DFT results

Formula & Space group & Case & lab value & Method & Remark & Result \\
\hline
ordered Ga$_{0.5}$Al$_{0.5}$P & No. 160 & (11-20)-plane biaxial strain: -0.75% & - & PBEsol & - & (11-20) out-of-plane strain 0.469 % \\
ordered PtGe$_{0.125}$Si$_{0.875}$ & No. 6 & - & - & PET-OMat-S (machine-learned potential) & - & formation energy from the elements -0.64 eV per atom \\
α-Si$_3$N$_4$ & No. 159 & - & volume = 10.49 Å³/atom (diffraction) & SevenNet-0 (machine-learned potential) & - & volume 10.7 Å³/atom \\
CoNiAl$_2$ & No. 6 & - & - & PBE & - & magnetic moment per atom 0.08 μ_B/atom \\
Mn$_2$PI & No. 166 & - & - & PBEsol & not the ground state & computed energy band gap 0.00 eV \\
AuIn3 & C2/m & -0.75% biaxial strain in the (001) plane & - & PBEsol & - & density of states within about 0.2 eV of the Fermi energy 0.405 states/eV per atom; ⟨σ$_∥$⟩ (tension positive) -0.419 GPa \\
VTaO4 & Cmmm & +2.4% uniaxial strain along [001] & - & PBE & - & computed energy band gap 0.00 eV \\
beta-Ga$_2$O$_3$ & No. 12 & (010)-plane biaxial strain: -1.5% & - & GFN1-xTB (tight binding) & - & E$_{strained}$ − E$_{unstrained}$ 3.922 meV atom⁻¹; ⟨σ$_∥$⟩ (tension positive) -3.838 GPa \\
CaHCl & - & sheet & - & PBEsol & - & vertical distance between the top and bottom atoms 5.008 Å; a-axis length 3.652 Å; mean Cl-site bond distance (CN = 8) 2.968 Å \\
β-K2SO4-type Ba$_2$SiO$_4$ & - & at 3 GPa & - & r²SCAN+D3(BJ) & - & electron effective mass m* 0.66 m_e \\
LiSbS$_2$ & No. 141 & at 4 GPa & - & r2SCAN & doubtful: it includes the strain energy of another functional's geometry & enthalpy with the Pmmm phase taken as zero -311.4 meV atom⁻¹ \\
As$_2$STe$_2$ & No. 160 & - & - & LDA & - & formation energy from the elements -0.06 eV per atom \\